At the r²SCAN level, CuInSn (F-43m, no. 216) shows an atomic volume of 21.3 Å3/atom.
According to PBEsol, Ga3Ru2 (I4/mmm, no. 139) (-0.75% [100] uniaxial strain) has a calculated bandgap of 0.00 eV.
According to MACE-MPA-0 (machine-learned potential), In2Te (P-3m1, no. 164) has an atomic volume of 31.9 Å3/atom.
At the r²SCAN level, OSr (P63/mmc, no. 194) shows an ε_s of 13.5. Measurements on OSr (cubic, Fm-3m) find a static permittivity of 13.3.
At the PBEsol level, MgS (P63mc) (started as P63mc) shows a bulk elastic modulus of 58 GPa. In experiments on MgS (Fm-3m), the bulk modulus is 78.9 GPa.
At the PBEsol level, ordered Mg0.5Hg0.5GeAs2 (I-4, no. 82) (-2.4% [001] uniaxial strain) shows an E(ε) − E(0) of 1.791 meV/atom and a longitudinal stress in uniaxial tension (+) or compression (−) of -0.932 GPa.
According to MACE-MPA-0 (machine-learned potential), AlO3Ti (R-3, no. 148) has a lowest Γ-point phonon frequency excluding acoustic modes (imaginary reported as negative) of 177.5 cm-1.
At the G0W0+BSE level, calcite CCaO3 ((10-10) biaxial strain, ε_∥ = +2.25%, ε_⊥ = 0) shows an E_b^exc of the direct-exciton ground state of 3.127 eV, an excitation energy of the lowest-lying bright excitonic state of 7.084 eV and a refractive index at 589 nm including excitonic effects of 1.639. Experimentally, unstrained CCaO3 (R-3c) has a refractive index of 1.59 (293 K).
According to PET-OMat-S (machine-learned potential), KRb2Sc3Te6 (Cm, no. 8) has an arithmetic mean of the Voigt and Reuss shear moduli of 16.64 GPa, an E_Hill of 41.89 GPa, a highest phonon frequency at q = 0 for the cell used in the calculation of 228.2 cm-1, a ΔH_mix relative to RbScTe2 (R3m) and KScTe2 (R3m) of 1.905 meV/atom, a polycrystalline Poisson's ratio ν (Hill average) of 0.259 and a longitudinal wave speed c_L in a polycrystal of 3.382 km s⁻¹.
At the PBEsol level, Cd2O4Si (I-42d, no. 122) shows an E_f of -1.87 eV/atom.
At the r²SCAN level, BaCrO6SrTa (F-43m, no. 216) (P = 8 GPa) (remark: not the ground state; without LO-TO splitting) shows a highest-frequency Γ mode without LO–TO splitting of 873 cm-1.
At the GW (G0W0@HSE06) level, ordered Sc0.5In0.25Al0.25N (Pm, no. 6) shows a calculated bandgap of 3.09 eV.
According to PBEsol, Au3InPd2 (P-6m2, no. 187) has an E_f of -0.13 eV/atom.
According to HSE06, H2NNa (C2, no. 5) has a calculated bandgap of 3.36 eV.
According to HSE06, KLiO (P4/nmm) has a calculated direct band gap of 4.532 eV.
At the SevenNet-l3i5 (machine-learned potential) level, Cs2F6NaZn (Fm-3m, no. 225) (P = 8 GPa) shows a lowest Γ-point phonon frequency excluding acoustic modes (imaginary reported as negative) of 77.70 cm-1.
According to r²SCAN, CaGePt2Ti (I-4m2, no. 119) has an electronic DOS in a window of about ±0.2 eV centered on the Fermi energy of 0.693 states/eV per atom, a direction-averaged Drude plasma frequency of 3.412 eV, an ω_p (basal plane) of 3.470 eV, a Drude ħω_p (c-axis component) of 3.293 eV, a direction-averaged ρλ of 15.71 10⁻¹⁶ Ω m² and an in-plane ρλ product of 15.16 10⁻¹⁶ Ω m².
At the PBEsol level, MoTa3 (Cmmm, no. 65) shows an intrinsic resistivity at 300 K of 11.8 μΩ-cm.
At the optPBE-vdW level, Ga5N3P2 (R-3m, no. 166) shows an E_f of 0.12 eV/atom.
According to PBEsol, Cu2InPd3 (P-3m1, no. 164) has a bulk elastic modulus of 154 GPa.
At the r²SCAN level, ordered Sr0.5Ba0.5Br (R-3m, no. 166) shows an E_f of -1.79 eV/atom.
At the PBEsol level, AuInTi (F-43m, no. 216) shows a reciprocal of the direction-averaged inverse hole effective mass of 0.961 m0, an arithmetic mean of the Voigt and Reuss shear moduli of 46.39 GPa, an E_Hill of 123.2 GPa, a C11 of 165.1 GPa and a C12 of 96.72 GPa.
At the HSE06+D3(BJ) level, AlGa3TeSe2S (Pm) shows a bulk elastic modulus of 35 GPa.
According to PBEsol, Ag2Ga2Se3Te (C2) (remark: without LO-TO splitting) has a highest-frequency Γ mode without LO–TO splitting of 232 cm-1.
At the rVV10 level, S3SeSnTi (Cm, no. 8) shows an electronic DOS in a window of about ±0.2 eV centered on the Fermi energy of 0.214 states/eV per atom.
At the PBEsol level, CdKLiO2 (P3m1, no. 156) (remark: doubtful) shows an ε_s of 10.3.
At the vdW-DF-C09 level, La3PSe2 (C2/m) shows an electronic DOS in a window of about ±0.4 eV centered on the Fermi energy of 0.478 states/eV per atom.
According to PET-MAD-S 1.6 (machine-learned potential), AgCu2PSe4 (I-42m) has an E_f of -0.20 eV/atom.
At the r2SCAN+D3(BJ)-ATM level, Pt2S3Se3Ti (Cm, no. 8) (-1.5% isotropic strain within the (001) plane) shows an atomic volume of 20.6 Å3/atom.
At the RPA@r2SCAN level, ClF2Li (C2/m, no. 12) (remark: doubtful: it includes the strain energy of another functional's geometry) shows an E_f of -1.67 eV/atom.
At the PET-OMAD-S (machine-learned potential) level, GeTiW (P-62m, no. 189) shows an E_f of -0.36 eV/atom.
At the r2SCAN+rVV10 level, L12 Ir3Ti shows an atomic volume of 14.3 Å3/atom. When it is measured, the volume is 14.21 Å³/atom (diffraction).